GGA-PBE gives Fe substituting for Co in VCoSi (F-43m) (1 in 16) a lattice constant a of 5.421 Å, a mean distance from the doped site to its 8 nearest neighbours of 2.338 Å and a change in volume per atom of 0.107 %.

WC gives Ge2Pd3PtSi2 (Pm) (remark: doubtful: it includes the strain energy of another functional's geometry) an energy of formation of -0.56 eV/atom.

r²SCAN gives the (11-20) surface of Si3GeSn2 (P3m1) (6.1 Å film, hydrogen-capped) a distance between the film's outermost nuclei other than H of 4.674 Å and a shortest distance between two atoms other than H of 2.363 Å.

SevenNet-l3i5 (machine-learned potential) gives Al12IrNi2Rh6Ru3 (Fmm2) a bulk modulus of 201 GPa.

GGA-PBE gives a (010)-oriented Pb5SSe2Te2 surface (R3m) (d_slab = 4.4 Å) an electron affinity of 3.33 eV.

SCAN gives a Sn-on-Al substitution (next to 2 Ag and 10 Al) in AgAl5 (C2/m) (on 1 of 30 sublattice sites) a density of states within about 0.4 eV of the Fermi level of 0.353 states/eV per atom.

rev-vdW-DF2 gives a neutral Te-site vacancy (site 3 of 3) in SeTe3WZr (P3m1) (supercell size: 24 atoms) a density of states within about 0.4 eV of the Fermi level of 0.512 states/eV per atom.

HSEsol gives a C-on-N substitution in wurtzite indium(III) nitride (25% C substitution) (remark: doubtful) a net spin moment of the cell of 0.003 μB and a largest spin moment on one atom of 0.000 μB.

GGA-PBEsol gives a neutral O-site vacancy in LiO4Ti2 (I41/amd) (supercell size: 28 atoms) a density of states within about 0.4 eV of the Fermi level of 0.391 states/eV per atom.

PBE+U gives HfMgO6SrTi (Pmm2) a hole mass (harmonic mean over directions) of 1.711 m_e.

GGA-PBEsol predicts that GeSi3 (Pm) has a calculated widest gap near the Fermi level of 0.375 eV and a calculated gap between filled and empty levels of 0.375 eV.

HSE gives NaGaSi2O6 (C2/c) a calculated band gap of 6.04 eV.

LAK gives the (001) surface of rock-salt SrO (Fm-3m) (13.0 Å film) a calculated smallest direct gap of 2.742 eV. Experiment gives bulk SrO (NaCl structure, Fm-3m) a smallest direct gap of 5.79 eV (2 K, at X).

GGA-PBEsol gives Cu3Au-type MnNi3 a volume of 10.8 Å³/atom. Experiment gives it a volume of 11.60 Å³/atom (diffraction).

PET-OMat-S (machine-learned potential) gives a neutral Li-on-Mn antisite in LiMnAs (P4/nmm) (24-atom cell, from the pure elements) a defect formation energy of -0.75 eV.

PBE+D3(BJ) predicts that an As-on-S substitution (next to 3 Ta) in NbS2Se2Ta (P3m1) (on 1 of 8 sublattice sites) has a density of states within about 0.4 eV of the Fermi level of 0.598 states/eV per atom.